At the r²SCAN level, In2GaAlP4 (I-4, no. 82) (remark: without LO-TO splitting) shows a maximum zone-center phonon frequency (no LO-TO splitting) of 431 cm-1. At the r²SCAN level, InTeS (Cmcm) (pressurized to 3 GPa) (remark: without LO-TO splitting) shows a maximum zone-center phonon frequency (no LO-TO splitting) of 259 cm-1. According to r²SCAN, wurtzite GaN (P6$_3$mc) (under +4.5% shear between [1$\bar{1}$00] and [11$\bar{2}$0]) (remark: without LO-TO splitting) has a maximum zone-center phonon frequency (no LO-TO splitting) of 696 cm-1. Experimentally, unstrained GaN (P63mc) has a highest zone-centre phonon of 692 cm⁻¹ (300 K, inelastic x-ray scattering). According to r²SCAN, Li$_2$TeO$_3$ (P321) (remark: without LO-TO splitting) has a maximum zone-center phonon frequency (no LO-TO splitting) of 759 cm-1. According to SevenNet-l3i5 (machine-learned potential), HgAg$_2$SiTe$_4$ (I$\bar{4}$2m) (remark: without LO-TO splitting) has a maximum zone-center phonon frequency (no LO-TO splitting) of 320 cm-1. According to GGA-PBEsol, Hf$_3$Te (Pm$\bar{3}$n) (remark: without LO-TO splitting) has a maximum zone-center phonon frequency (no LO-TO splitting) of 186 cm-1. According to MACE-MPA-0 (machine-learned potential), SnAuIn (I4/mmm) (remark: without LO-TO splitting) has a maximum zone-center phonon frequency (no LO-TO splitting) of 138 cm-1. At the HSE06 level, Zn6SeSTe4 (I222) (-2.4% equibiaxial strain in (010), other strain components zero) (remark: without LO-TO splitting) shows a maximum zone-center phonon frequency (no LO-TO splitting) of 290 cm-1. According to MACE-MPA-0 (machine-learned potential), V2AuCu (P4/mmm) (remark: without LO-TO splitting) has a maximum zone-center phonon frequency (no LO-TO splitting) of 219 cm-1. According to HSE06, PtBaRb$_2$O$_4$ (I$\bar{4}$m2) (remark: without LO-TO splitting) has a maximum zone-center phonon frequency (no LO-TO splitting) of 732 cm-1. According to GGA-PBEsol, Tl$_2$PdCl$_6$ (Fm$\bar{3}$m) (remark: without LO-TO splitting) has a maximum zone-center phonon frequency (no LO-TO splitting) of 345 cm-1. At the GGA-PBEsol level, TaAlBa$_2$O$_6$ (Fm$\bar{3}$m) (+0.5% [001] uniaxial strain) (remark: without LO-TO splitting) shows a maximum zone-center phonon frequency (no LO-TO splitting) of 780 cm-1. According to GGA-PBEsol, Sc2Zr2CoNiZn2 (I4mm) (at 4 GPa) (remark: without LO-TO splitting) has a maximum zone-center phonon frequency (no LO-TO splitting) of 271 cm-1. At the r²SCAN level, HfSn$_2$GeN$_4$ (Cm) (remark: without LO-TO splitting) shows a maximum zone-center phonon frequency (no LO-TO splitting) of 785 cm-1. According to HISS, L12 Pd$_3$V (+2.25% [111] uniaxial strain) (remark: not the ground state; doubtful; without LO-TO splitting) has a maximum zone-center phonon frequency (no LO-TO splitting) of 203 cm-1. At the r²SCAN level, Mg2CdZnO4 (Cm) (-0.5% biaxial strain in the (001) plane) (remark: without LO-TO splitting) shows a maximum zone-center phonon frequency (no LO-TO splitting) of 576 cm-1.